Calculated properties

Zn2BeO3 (Imm2) by HSE06 => net magnetization 0.00 Bohr magnetons per atom
ScAl5N5 (P3m1) by r2SCAN => ratio of the two largest principal plasma energies (smaller/larger) 1, total solar absorptance of a smooth, flat surface 77 %, visible light transmission (VLT) at 200 nm film thickness 7 %, −ε′/ε″ (555 nm) 0.00, reflectance R at λ = 555 nm 17 %, polarization contrast in reflectance at 555 nm 9 points
rhombohedral Mg₃B₅C (R32) by r2SCAN => ΔE_f -0.20 eV/atom
monoclinic Ni₂RhIr₂ (C2/m) by r2SCAN => incompressibility 283 GPa
rhombohedral Ca₂ZrSnN₄ (011̄8) surface (R3̄m) by r2SCAN+rVV10 => E_surf 1.20 J/m2
cubic Ba₁₆InGa₇Nb₈O₄₈ (Fm3̄m) by Meep, on r2SCAN with the gap of HSE06 => wire-grid PER at 193 nm 46.2 dB, TM transmittance of the wire-grid polarizer at 193 nm 27 %
Be2Al3BS8 (P-4) by LDA => reflectivity at 58.4 nm (TDDFT) 12.6 %, reflectivity at 30.4 nm (TDDFT) 0.28 %, TD-DFT optical penetration depth δ_p at λ = 58.4 nm 17.9 nm, TD-DFT optical penetration depth δ_p at λ = 30.4 nm 278.4 nm
InGaS2 (Pnma), (100) surface by r2SCAN+rVV10 => E_surf 0.54 J/m2
hexagonal ZnWN₂ (P6₃mc), temperature: 300 by HSE06 => HSE06 BTE lattice thermal conductivity κ_L in the best-conducting direction at room temperature 37.15 W m⁻¹ K⁻¹, average lattice thermal conductivity without isotope scattering at room temperature from the Boltzmann transport equation using HSE06 31.01 W m⁻¹ K⁻¹, proportion of heat-carrying phonon scattering due to 4-phonon interactions at room temperature (Peierls-Boltzmann equation, HSE06 hybrid functional) 10.3 %, phonon mean free path at 50% cumulative lattice thermal conductivity at room temperature (BTE, HSE06) 51.0 nm, lattice contribution to the a-axis thermal conductivity at room temperature (HSE06 + BTE) 37.15 W m⁻¹ K⁻¹, lattice thermal conductivity κ_b at room temperature from HSE06 BTE calculations 37.15 W m⁻¹ K⁻¹
tetragonal ZnAl₂Te₄ (P4̄2c) by HSE06 with independent particles, at long wavelengths => long-wavelength birefringence in the independent-particle approximation with HSE06 bands 0.004, long-wavelength refractive index (HSE06-IPA) 2.63
IrSbTe (P213) by r2SCAN => incompressibility 133 GPa
MgMoO4 (Pna21) by r2SCAN+U => mean atomic volume 16.1 Å3/atom; vs experimental value: MgMoO4 (C2/m): volume = 13.23 Å³/atom (293 K, diffraction)
hexagonal LiHf₂Ta₃P₆ (101̄2) surface (P6₃/mcm) by r2SCAN => E_surf 1.28 J/m2
MgMnO₃ ilmenite, temperature: 300 by Boltzmann equation in r2SCAN+U => average phonon linewidth-to-frequency ratio at room temperature from the Boltzmann transport equation with r2SCAN+U 0.80 %, off-diagonal share of the phonon thermal conductivity at room temperature in an r2SCAN+U BTE calculation 1.00 %
monoclinic Co₃Si₂P₄ (P2₁/c) by HSE06 => calculated electronic band gap 0.00 eV
Cu2SiO3 (Pmmn) by r2SCAN => calculated electronic band gap 0.00 eV